Calculated properties

With optB86b-vdW, we obtain for a two-dimensional (2D) nanosheet of Sn3PbO4 (uniaxial strain εyy = -1.6%, y in-plane and ⊥ shortest lattice vector) a theoretical direct gap Eg,dir of 2.880 eV.
With PET-OMAD-S (machine-learned potential), we obtain for Si9C (Cm) a compression modulus of 101 GPa.
With DFT (PBE), we obtain for GaAlO3 (Cm) (-1.6% biaxial strain in the (001) plane) a cell volume per atom of 10.1 Å³/atom.
With PET-OMat-S (machine-learned potential), we obtain for Ti2HfCN2 (P-3m1) a minimum optical phonon frequency ω_min at the Γ point (imaginary modes negative) of 123.7 cm-1.
With PET-OMAD-S (machine-learned potential), we obtain for hexagonal tungsten mononitride (P6_3mc, no. 186) (initial structure: wurtzite) a cell volume per atom of 11.5 Å³/atom. Experimentally, WN (P-6m2) has a volume of 10.23 Å³/atom (diffraction).
With LDA (VWN), we obtain for TaMoSe4 (P2/m) (at 0.5 GPa) an average DOS within approximately ±0.2 eV of the Fermi level of 0.534 states/eV per atom.
With HSE06 hybrid DFT, we obtain for cubic ordered Al0.75In0.25N (P-43m, no. 215) (4.5 GPa) a theoretical direct gap Eg,dir of 3.887 eV.
With DFT (PBE), we obtain for CsLiCrO4 (F-43m) (+1.5% biaxial strain in the (111) plane) a cell volume per atom of 20.3 Å³/atom.
With r2SCAN meta-GGA, we obtain for ZrCo6Ge3Si3 (P-6m2) (at 6 GPa) a volume strain εV of -2.793 %.
With GFN1-xTB (tight binding), we obtain for zinc-blende gallium mononitride (F-43m, no. 216) (+1.5% strain along [111], no Poisson relaxation) a minimum optical phonon frequency ω_min at the Γ point (imaginary modes negative) of 394.5 cm-1.
With vdW-DF-cx, we obtain for MoSSe (P-6m2) a theoretical E_gap of 0.68 eV. In the lab, MoSSe (Janus 1H monolayer, P3m1) shows an optical gap of 1.75 eV (monolayer, 77 K, photoluminescence).
Calculations on rhombohedral ordered In0.5Ga1.5O3 (R3, no. 146) (+1.5% (0001) biaxial strain) with DFT-LDA (remark: doubtful) yield a harmonic average of the effective mass of holes over crystal directions of 1.998 mₑ.
With DFT (PBE), we obtain for trigonal Pt3Au2CuSn6 (P-3m1, no. 164) an average DOS within approximately ±0.4 eV of the Fermi level of 0.435 states/eV per atom.
Calculations on rock-salt vanadium monohydride (Fm-3m, no. 225) with r2SCAN meta-GGA yield an average DOS within approximately ±0.2 eV of the Fermi level of 0.766 states/eV per atom and a mean magnitude of the group velocity on the Fermi surface of 2.865 10⁵ m/s.
With rev-vdW-DF2, we obtain for trigonal PbSi3C2Ge2 (P3m1, no. 156) an average DOS within approximately ±0.2 eV of the Fermi level of 0.178 states/eV per atom.
Calculations on rhombohedral LiBiPb2O6 (R3, no. 146) (-1% (0001) biaxial strain) with vdW-DF-C09 yield a cell volume per atom of 14.1 Å³/atom.
With DFT (PBEsol), we obtain for Al4SbAs3 (P-43m) a cell volume per atom of 24.4 Å³/atom.
With PET-MAD-S 1.6 (machine-learned potential), we obtain for tetragonal lanthanum aluminium oxide (I4/mcm, no. 140) (remark: without LO-TO splitting) a highest phonon wavenumber at q = 0 (without LO–TO splitting) of 774 cm-1.
Calculations on orthorhombic Mn2CuAl (Pmmm, no. 47) (applied [010]–[100] shear of +1.5%) with PBE+rVV10L yield a total magnetic moment per atom of 1.35 Bohr magnetons per atom.
Calculations on trigonal ScCu2AlO4 (P-3m1, no. 164) with SevenNet-l3i5 (machine-learned potential) yield a Hill-averaged shear modulus GH of 50.65 GPa, a Young's modulus E in the Hill approximation of 136.4 GPa, a single-crystal elastic constant C11 of 199.5 GPa, a single-crystal elastic constant C12 of 83.97 GPa, a single-crystal elastic constant C13 of 98.12 GPa and a single-crystal elastic constant C33 of 465.8 GPa.
With DFT (PBEsol), we obtain for rhombohedral TaMnB4 (R3m, no. 160) (-2% (0001) biaxial strain) an average DOS within approximately ±0.2 eV of the Fermi level of 0.423 states/eV per atom, a spin polarization near EF of 19.16 %, a largest atomic spin magnetic moment of 1.218 μ_B, an elastic strain energy of 14.23 meV atom⁻¹ and an avg. in-plane stress (+ = tension) of -12.61 GPa.
Calculations on triclinic MgTiCrO5 (P-1, no. 2) with r2SCAN meta-GGA yield a total magnetic moment per atom of 0.25 Bohr magnetons per atom.
Calculations on cubic perovskite calcium metastannate with MACE-MPA-0 (machine-learned potential) yield a compression modulus of 150 GPa. As measured, CaSnO3 (Pnma) has a bulk modulus of 163 GPa.
With DFT (PBEsol), we obtain for PbAl2HfO6 (I-42m) (remark: doubtful) an average electron effective mass of 1.00 mₑ.